HfPtS2Se2 (P2/m) / PBE+D3(BJ) (remark: doubtful) / effective mass of electrons 0.46 m_e
ordered TiSi0.75Ge0.25 (#10), -0.8% strain applied along the [001] axis / PBE / density of states N(E) averaged over approximately E_F ± 0.2 eV 0.505 states/eV per atom
rutile nickel(II) fluoride (#136) / PBEsol / highest spin moment of any atom 1.614 μ_B [expt.: ordered moment 1.99 μB (rutile, powder, for Ni, neutron diffraction)]
Al6NbW (#123) / r2SCAN+SOC / E_form -0.30 eV/atom
alpha-Bi2Pd (C2/m), started as P-1 / r2SCAN+D3(BJ) / density of states N(E) averaged over approximately E_F ± 0.2 eV 0.354 states/eV per atom / ΔE (vs. C2/m phase) -0.16 meV atom⁻¹
Ge4SiSn (#44), (001) in-plane biaxial strain of +2% / PBE / volume per atom 26.0 A^3/atom
dizirconium silicide (#140), (001) in-plane biaxial strain of +3% / revPBE / calculated energy band gap 0.00 eV [expt.: unstrained Zr2Si (tetragonal, I4/mcm): band gap 0 eV (metallic, no gap)]
O8TaVW2 (#35) / r2SCAN / density of states N(E) averaged over approximately E_F ± 0.4 eV 0.363 states/eV per atom
BaO6PbZr2 (#38), (100) in-plane biaxial strain of -3% / HSE06@PBE / calculated E_g (direct) 4.845 eV
magnesium metal (#166) / PET-OMat-S (machine-learned potential) / volume per atom 22.7 A^3/atom [expt.: Mg (P63/mmc): volume 23.79 Å³/atom (diffraction)]
cubic sodium tantalum oxide / PBE / E_form -2.65 eV/atom [expt.: NaTaO3 (orthorhombic perovskite, Pnma): formation enthalpy -1378 kJ/mol (powder, 298 K, oxide melt solution calorimetry with thermochemical cycle)]
hafnium germanate (#65) / SCAN / effective mass of electrons 0.36 m_e